{"compound": "huntite-type YGa₃(BO₃)₄", "space_group": "R32", "method": "r2SCAN, of the electrons alone, at long wavelengths", "refractive index": 1.824, "birefringence": 0.083}
{"compound": "BaCu₂", "space_group": "P6/mmm", "method": "isotropic Eliashberg theory in r2SCAN", "superconducting temperature by isotropic Eliashberg theory in r2SCAN [K]": 0.0}
{"compound": "ThSbTe", "space_group": "P4/nmm", "method": "DFT (r2SCAN)", "width of the hyperbolic range of photon energy [eV]": 0.82, "chroma C*": 9, "lightness L*": 66, "redness a*": -2, "yellowness b*": -8, "least plasma energy over polarisations [eV]": 1.11}
{"compound": "CrB-type VB", "space_group": "Cmcm", "method": "DFT (r2SCAN)", "resistivity at 300 K [μΩ cm]": 10.1, "lab value": "resistivity = 35 μΩ cm (approximate)"}
{"compound": "TaBO4", "space_group": "I41/a", "method": "DFT (r2SCAN)", "remark": "without LO-TO splitting", "highest zone-center phonon [cm-1]": 891}
{"compound": "Li₂H", "space_group": "P3̄m1", "method": "optB86b-vdW", "magnetic moment [μB/atom]": 0.00}
{"compound": "ZrO(SO₄)", "space_group": "C2/c", "method": "r2SCAN+D4", "volume [Å³/atom]": 13.5}
{"compound": "LaSBr", "space_group": "Pmn2₁", "method": "DFT-PBE", "volume [Å³/atom]": 30.3}
{"compound": "Sn₃Sb₂", "space_group": "R3̄m", "method": "rev-vdW-DF2", "formation energy [eV/atom]": -0.03}
{"compound": "NaCl-type LuBi", "method": "DFT (r2SCAN)", "volume [Å³/atom]": 29.8}
{"compound": "Cs4Br9Cl3", "space_group": "Pm", "method": "DFT (r2SCAN)", "electronic permittivity by r2SCAN": 3.37}
{"compound": "D022 TaPt₃", "space_group": "I4/mmm", "method": "DFT (r2SCAN)", "volume [Å³/atom]": 15.6, "lab value": "TaPt3 (Pmmn): volume = 15.39 Å³/atom (diffraction)"}
{"compound": "tetragonal AgO", "method": "Boltzmann equation in r2SCAN", "mean lattice thermal conductivity at 300 K by the Boltzmann equation in r2SCAN [W/(m K)]": 3.42}
{"compound": "beta-AgBiSe₂", "method": "DFT (r2SCAN)", "density [g/cm³]": 7.93, "cohesive energy [eV/atom]": 2.87, "lab value": "AgBiSe2 (P-3m1): density = 7.95 g/cm³ (300 K, X-ray density)"}
{"compound": "NaLi₂AlAs₂", "space_group": "I4̄2d", "method": "DFT (r2SCAN)", "magnetic moment [μB/atom]": 0.00}
{"compound": "YCuTe₂", "space_group": "P2₁/m", "method": "r2SCAN+rVV10", "volume [Å³/atom]": 27.4}
{"compound": "Na₂SnS₃", "space_group": "C2/c", "method": "r2SCAN, of the electrons alone, at long wavelengths", "refractive index": 2.298, "birefringence": 0.283}
{"compound": "LuPdGa₂", "space_group": "Cmcm", "method": "DFT-PBEsol", "ratio of the highest to the lowest resistivity by direction": 1.15, "phonon-limited resistivity at 300 K along the best direction [μΩ cm]": 19.38, "resistivity at 300 K of a square wire 8 nm wide [μΩ cm]": 34.3, "Drude lifetime of the electrons at 300 K [fs]": 11.2, "plasma energy in PBEsol [eV]": 4.55, "phonon-limited resistivity at 77 K by Ziman's formula [μΩ cm]": 3.97}
{"compound": "Cs₄Au₇Sn₂", "space_group": "R3̄m", "method": "DFT (r2SCAN)", "magnetic moment [μB/atom]": 0.00}
{"compound": "Cs₂Mg₄In₂P₃", "space_group": "I4/mmm", "method": "r2SCAN+rVV10", "volume [Å³/atom]": 29.3}
{"compound": "Li₅Ta₅W₃O₂₄", "space_group": "R3", "method": "r2SCAN, of the electrons alone, at long wavelengths", "refractive index": 2.221, "birefringence": 0.003}
{"compound": "Si₂O₃F₂", "space_group": "Fdd2", "method": "r2SCAN+rVV10", "formation energy [eV/atom]": -3.17}
{"compound": "BaHf₄Se₈", "space_group": "R3̄m", "method": "DFT (r2SCAN)", "spin polarisation of the current, negative for the minority spin [%]": 0.0, "lowest plasma frequency of any direction [eV]": 0.69, "highest plasma frequency of any direction [eV]": 3.40, "resistivity times mean free path [10⁻¹⁶ Ω m²]": 33.6, "resistivity times mean free path, along the best axis [10⁻¹⁶ Ω m²]": 22.9, "resistivity times mean free path, along the worst axis [10⁻¹⁶ Ω m²]": 486.3}
{"compound": "chalcopyrite ZnSnAs₂", "space_group": "I4̄2d", "method": "r2SCAN+rVV10", "density [g/cm³]": 5.55, "energy above competing phases [meV/atom]": -98, "cohesive energy [eV/atom]": 3.07, "lab value": "density = 5.53 g/cm³ (298 K, pycnometry)"}
{"compound": "Li₆Ca₅In₄Br₂₀", "space_group": "P3̄", "method": "r2SCAN+rVV10", "formation energy [eV/atom]": -1.71}
{"compound": "Cs2HgI4", "space_group": "P21/m", "method": "DFT (r2SCAN)", "calculated least direct gap [eV]": 2.39}
{"compound": "CdReCO6", "space_group": "P-1", "method": "r2SCAN, of the electrons alone, at long wavelengths", "refractive index": 1.668, "birefringence": 0.116}
{"compound": "CsRbCu₂Se₂", "space_group": "Amm2", "method": "the Bethe-Salpeter equation (on r2SCAN's bands)", "binding energy of the lowest singlet exciton by the Bethe-Salpeter equation [eV]": 0.598, "height of the first bright exciton above the lowest singlet [meV]": 0.000, "separation of the lowest singlet from the first that isn't dark [meV]": 0.000, "total oscillator strength of the first bright exciton [per nm³]": 2.38, "best-polarised oscillator strength of the first bright exciton [per nm³]": 7.1, "height of the lowest singlet exciton above the lowest triplet [meV]": 83.2}
{"compound": "Li₂OsSi", "space_group": "R3̄m", "method": "DFT (r2SCAN)", "volume [Å³/atom]": 13.2}
{"compound": "InPO₄", "space_group": "I4₁/amd", "method": "hybrid DFT (HSE06)", "calculated band gap [eV]": 5.15, "lab value": "InPO4 (orthorhombic, Cmcm): band gap = 4.5 eV"}
{"compound": "Ti₄Tc", "space_group": "I4/m", "method": "DFT (r2SCAN)", "logarithmic mean energy of the phonons that couple in r2SCAN [meV]": 19.7, "London penetration depth without defects in r2SCAN [nm]": 69, "coherence length without defects in r2SCAN [nm]": 22, "spread of the superconducting gap over the Fermi surface in r2SCAN [%]": 36, "product of λ and the phonons' mean square energy in r2SCAN [meV²]": 393, "thermodynamic critical field at 0 K [mT]": 166}
{"compound": "Sr₂HgPb", "space_group": "I4/mmm", "method": "r2SCAN+rVV10", "formation energy [eV/atom]": -0.69}